{"compound": "B4AsN3", "space_group": "No. 215", "method": "MACE-MPA-0 (machine-learned potential)", "wavenumber of the lowest-lying optical phonon at the Brillouin zone centre (negative if imaginary) [cm-1]": 317.2}
{"compound": "GaIn2Sb3", "space_group": "No. 156", "method": "PET-OMat-S (machine-learned potential)", "wavenumber of the lowest-lying optical phonon at the Brillouin zone centre (negative if imaginary) [cm-1]": 24.95}
{"compound": "CdPbTe2", "space_group": "No. 166", "system": "+2.4% uniaxial strain along [0001], other dimensions held", "method": "r2SCAN", "energy relative to the unstrained structure [meV/atom]": 3.824, "σ_uniaxial (tensile > 0) [GPa]": 1.619}
{"compound": "Hf4WC5", "space_group": "R-3m", "method": "r2SCAN+rVV10", "electronic density of states near the Fermi level (within about 0.2 eV) [states/eV per atom]": 0.174}
{"compound": "cubic silver oxide", "space_group": "No. 224", "method": "PBEsol", "V/N [Å³/atom]": 17, "experimental value": "volume = 17.50 Å³/atom (diffraction)"}
{"compound": "Ca3SiTe", "space_group": "No. 187", "method": "HSE06+D3(BJ)-ATM", "computed band gap [eV]": 0.6}
{"compound": "HfCuSrO4", "space_group": "No. 107", "method": "PBEsol", "calculated density [g/cc]": 7.691, "mean nearest-neighbor separation [Å]": 2.046, "unit cell dimension a [Å]": 3.756, "cell length c [Å]": 12.05, "⟨d_NN⟩ (Sr site, 8-fold coordination) [Å]": 2.561}
{"compound": "AgCo3Nb2", "space_group": "No. 166", "method": "MACE-MPA-0 (machine-learned potential)", "V/N [Å³/atom]": 14}